Computed values

1. B1 barium telluride, biaxial ε_∥ = -1.5%, (001) plane: DFT-HSE06 calculated band gap 2.29 eV
2. Mg2Ni3As (R-3m): SCAN density of states within about 0.2 eV of the Fermi level 0.503 states/eV per atom
3. MgCd3Hg2Te6 (P3m1), +2.4% [1-100] uniaxial strain: DFT-PBEsol (remark: doubtful: differences from other cells or methods may come from unequal k-meshes, smearings or other settings; without LO-TO splitting) highest zone-center phonon 255 cm⁻¹
4. LaPd2Sn (R-3m): DFT-HSE06 elastic Debye temperature 226.2 K
5. GaS (gallium(II) sulfide) (R-3m): r2SCAN+D3(BJ) lattice constant a 3.586 Å, lattice constant c 23.18 Å, density 3.929 g/cm³, mean distance to the nearest neighbour 2.329 Å, shortest distance from S to its first shell of neighbours 2.329 Å, longest distance from S to its first shell of neighbours 2.329 Å; vs observed: a = 3.605, c = 23.45 Å (3-layer polytype, powder X-ray diffraction); GaS (hexagonal, P63/mmc): density 3.75 g/cm³
6. CaCdSi2N4 (I-4): SevenNet-0 (machine-learned potential) lowest optical phonon at the zone centre (negative if imaginary) 121.3 cm⁻¹
7. CdGaSbTe (R3m), biaxial ε_∥ = +2.25%, (0001) plane: DFT-PBEsol volume 32.2 Å³ per atom
8. Ti3N4 (titanium(IV) nitride) (C2/m): MACE-MPA-0 (machine-learned potential) volume 10.8 Å³ per atom